Experiment gives FeCr2S4 (Fd-3m) a volume of 17.85 Å³/atom (diffraction). Calculations on spinel iron chromium sulfide with vdW-DF-cx yield a volume per atom of 17 Å^3/atom. In the lab, PdSe2 (Pbca) shows a highest zone-centre phonon of 271.5 cm⁻¹ (orthorhombic puckered pentagonal layered, 300 K, Raman). Calculations on orthorhombic palladium diselenide with AM05 (remark: without LO-TO splitting) yield a highest optical phonon frequency at Γ of 262 cm-1.